Simulation summary

NbScMg$_{2}$O$_{6}$ (R3, no. 146) was studied in MVS, where its calculated band-gap energy equals 4.41 eV. Within r2SCAN+D3(BJ)-ATM, ScY$_{2}$CdN (P4/mmm, no. 123) (in the MgY$_{2}$ScN lattice) is found to have a calculated band-gap energy of 0.00 eV. As measured, unstrained GaSb (zincblende, F-43m) has a band gap of 0.81 eV (4 K). zinc-blende GaSb (F-43m) (+2% biaxial strain in the (001) plane, other dimensions held) was studied in M06-SX, where its calculated band-gap energy equals 0.62 eV. SnAg$_{4}$Au (Pm, no. 6) was studied in DFT (r2SCAN), where its calculated band-gap energy equals 0.00 eV.